We ran MACE-MPA-0 (machine-learned potential) on CrMoN$_{2}$ in R$\bar{3}$m (remark: not the ground state) and found that its volume is 9.6 Å³/atom. We ran DFT-PBE on TiW$_{2}$ in Cmmm (-1.5% biaxial strain parallel to (001)) and found that its volume is 15.9 Å³/atom. When spinel CuCr$_{2}$Se$_{4}$ (ε_[001] = +0.8%, uniaxial) is calculated with CHGNet 0.3.0 (machine-learned potential), the volume is 20.2 Å³/atom. Experimentally, unstrained CuCr2Se4 (Fd-3m) has a volume of 19.72 Å³/atom (293 K, diffraction). We ran DFT-PBEsol on TiMo3C4 in C2/m (-1% biaxial strain in the (001) plane) and found that its volume is 9.9 Å³/atom. When SnMgO$_{2}$ in P2$_{1}$/m (-1.5% biaxial strain parallel to (001)) is calculated with PET-OMAD-S (machine-learned potential), the volume is 15.7 Å³/atom. We ran PET-MAD-S 1.6 (machine-learned potential) on C$_{3}$Si in P3m1 and found that its volume is 8.0 Å³/atom. When HfZrGe$_{2}$Se$_{8}$ in C222 is calculated with DFT-PBEsol, the volume is 27.2 Å³/atom. We ran GFN1-xTB (tight binding) on Ga3PAs2 in I-4m2 and found that its volume is 23.5 Å³/atom.